Simulation summary

According to r2SCAN+rVV10, thiogallate-type CdAl2S4 has a calculated min. direct gap of 3.48 eV. Experiment gives it an optical gap of 3.94 eV (assuming a direct transition, at 85 K, from optical transmittance and reflectance, on a single crystal).
At the HSE06 level, tetragonal GaAsO4 (I-4, tetragonal) shows a calculated min. direct gap of 5.98 eV and a mass per unit volume of 3.44 g cm⁻³. Experiment gives GaAsO4 (hexagonal, P3121) a density of 4.2 g/cm³.
According to HSE06, rhombohedral B3C26N3 (R3m, rhombohedral) has a calculated min. direct gap of 0.59 eV.
At the HSE06 level, CuAu-ordered AgInSe2 shows a calculated min. direct gap of 0.73 eV and a calculated E_gap with SO coupling of 0.64 eV. Experiment gives AgInSe2 (chalcopyrite, I-42d) a band gap of 1.25 eV and a band gap of 1.2 eV (298 K).
According to HSE06, Ba2Ge3Si (Pnma) has a calculated min. direct gap of 1.11 eV.
According to HSE06, tetragonal ordered AlSb0.5As0.5 (I-42d, tetragonal) has a calculated min. direct gap of 1.83 eV.
At the HSE06 level, orthorhombic Sr2(AsO4)Cl (Pbcm, orthorhombic) shows a calculated min. direct gap of 5.96 eV.
At the HSE06 level, cubic Mg27Te16Se7S4 (F-43m, cubic) shows a calculated min. direct gap of 2.83 eV.
According to HSE06, tetragonal Nb3V5O20 (P4, tetragonal) has a calculated min. direct gap of 2.90 eV.
At the HSE06 level, CuMgBeInTe4 (I-4) shows a calculated min. direct gap of 1.93 eV and a calculated E_gap with SO coupling of 1.66 eV.
According to HSE06, tetragonal Rb4KAu2Br3 (P4/mmm, tetragonal) has a calculated min. direct gap of 2.01 eV and a calculated E_gap with SO coupling of 0.75 eV.
According to r2SCAN+U, rhombohedral BiCuO3 (R3c, rhombohedral) has a calculated min. direct gap of 0.62 eV.
According to HSE06, orthorhombic InAlSiO5 (Pnma, orthorhombic) has a calculated min. direct gap of 4.80 eV.
According to HSE06+D3, monoclinic K3Al2SbTe3 (C2, monoclinic) has a calculated min. direct gap of 2.30 eV, a calculated E_gap with SO coupling of 2.20 eV, a mass per unit volume of 3.75 g cm⁻³ and an energy above the convex hull of competing phases of 56 meV atom⁻¹.
According to HSE06, rhombohedral InGaO3 (R-3, rhombohedral) has a calculated min. direct gap of 3.58 eV. Experiment gives InGaO3 (β-Ga2O3 type, C2/m) a band gap of 3.3 eV (approximate).
According to HSE06, trigonal WBSe3 (P-3m1, trigonal) has a calculated min. direct gap of 2.05 eV and a calculated E_gap with SO coupling of 1.45 eV.
At the HSE06 level, orthorhombic Mg2ScO2(BO3) (Pbam, orthorhombic) shows a calculated min. direct gap of 5.58 eV.
At the HSE06 level, orthorhombic Y2HfO5 (Pnma, orthorhombic) shows a calculated min. direct gap of 5.29 eV and a calculated E_gap with SO coupling of 5.29 eV.
According to HSE06, rhombohedral Sr2NF (R-3m, rhombohedral) has a calculated min. direct gap of 2.70 eV and a calculated E_gap with SO coupling of 2.58 eV.
At the HSE06 level, trigonal KSr2NF2 (P-3m1, trigonal) shows a calculated min. direct gap of 2.49 eV and a calculated E_gap with SO coupling of 2.35 eV.
At the r2SCAN level, orthorhombic CoSi (Pnma, orthorhombic) shows a calculated min. direct gap of 0.21 eV.
According to HSE06, cubic TiFeCoAl (F-43m, cubic) has a calculated min. direct gap of 1.45 eV.
At the r2SCANh level, monoclinic Rb2LiCuGa2Al2S8 (C2/c, monoclinic) shows a calculated min. direct gap of 2.85 eV and a mass per unit volume of 3.16 g cm⁻³.
At the HSE06 level, hexagonal MgSc2Se4 (P6122, hexagonal) shows a calculated min. direct gap of 1.82 eV. As measured, MgSc2Se4 (Fd-3m) has an optical gap of 2.3 eV (a weak edge, below a stronger one near 2.8 eV, at 295 K, from a Tauc plot of absorption, on a powder).
At the HSE06 level, orthorhombic LiAgSiS3 (C2221, orthorhombic) shows a calculated min. direct gap of 3.30 eV.
According to HSE06, Mg9HgAl4Se16 (C2) has a calculated min. direct gap of 2.93 eV and a calculated E_gap with SO coupling of 2.80 eV.
According to HSE06, monoclinic Na2BiSbO6 (P21/c, monoclinic) has a calculated min. direct gap of 1.99 eV.
At the r2SCAN level, triclinic Pb4GeS5 (P1, triclinic) (spin-restricted) shows a calculated min. direct gap of 0.99 eV.
At the HSE06 level, rhombohedral Ca2Be3SnAs4 (R-3m, rhombohedral) shows a calculated min. direct gap of 1.15 eV.
According to HSE06, rhombohedral CsGa(SeO4)2 (R-3, rhombohedral) has a calculated min. direct gap of 5.52 eV.
At the r2SCANh level, rhombohedral ordered Mg0.5Hg0.5Te (R3m, rhombohedral) shows a calculated min. direct gap of 1.07 eV, a calculated E_gap with SO coupling of 0.80 eV, a mass per unit volume of 5.80 g cm⁻³ and an energy above the convex hull of competing phases of 10 meV atom⁻¹.
According to r2SCAN+rVV10, orthorhombic As2TeSe2 (Pnma, orthorhombic) has a calculated min. direct gap of 0.42 eV.